DFT results

Formula  Space group  Case  experimental value  Functional  Remark  Result
(10-11) T2-MgAl2C2 surface  -  10.5 Å thick film  -  r2SCAN  -  nearest-neighbor distance averaged over all atoms 2.072 angstrom; slab thickness between the outermost nuclei 9.105 angstrom; minimum nearest-neighbour distance 1.959 angstrom
(11-20) PtAs surface  P63/mmc, no. 194  7.8 Å thick film  -  PBE  doubtful  density of states N(E) averaged over approximately E_F ± 0.4 eV 0.370 states/eV per atom
Bi2S3  C2/m, no. 12  -  Bi2S3 (Pnma): band gap = 1.29 eV (powder, diffuse reflectance)  PBE+D3(BJ)  -  theoretical E_gap 0.57 eV
rutile MnF2  P42/mnm, no. 136  Mn-site Cr (Cr_Mn), site fraction 1/8  -  PBE+U  -  total spin moment m_s of the cell 1 μ_B; largest local magnetic moment (spin contribution) 4.678 μ_B